We ran r2SCAN on a (202̄5)-oriented Zr₂W₃Os surface (space group R3̄m) and found that its surface energy is 3.10 J/m2. When Ni15Ir8B6 (space group Fm-3m) is calculated with r2SCAN, the formation energy is -0.12 eV/atom. When a (301)-oriented Co₂Ni₂Pt₅ surface (space group P4/mmm) is calculated with r2SCAN (remark: on (301), next to Ni and Pt), the energy of H2O's fragments side by side in r2SCAN is -0.68 eV. When CsRbV₂F₆ (space group P6₃/mmc) is calculated with r2SCAN+U, the shear modulus is 16 GPa and the Young's modulus is 41 GPa. When TbB₂C₂ (space group P4/mbm) is calculated with r2SCAN, the density is 6.63 g/cm³, the energy above competing phases is -58 meV/atom and the states at Fermi level is 0.18 per eV per atom. We ran r2SCAN on Ba₅Pt₂Ga₂O₅ (space group I4/mmm) and found that its bulk modulus is 87 GPa. We ran r2SCAN on Co3Rh (space group C2/m) (no spin) and found that its volume is 11.0 Å³/atom. We ran r2SCAN on La₁₅Pt₇Ge₉ (space group P2₁/m) and found that its volume is 26.5 Å³/atom. We ran r2SCAN on AcTiGe₃ (space group P6₃/mmc) and found that its net magnetic moment is 0.00 μB/atom. When alpha-LiGaO2 (space group R-3m) is calculated with r2SCAN+rVV10, the volume is 8.7 Å³/atom. As measured, LiGaO2 (Pna21) has a volume of 10.75 Å³/atom (diffraction). When Ni₃Cu₂ (space group C2/m) is calculated with r2SCAN, the volume is 10.8 Å³/atom. We ran r2SCAN on Cr₃BO₆ (space group Pnma) and found that its bulk modulus is 220 GPa.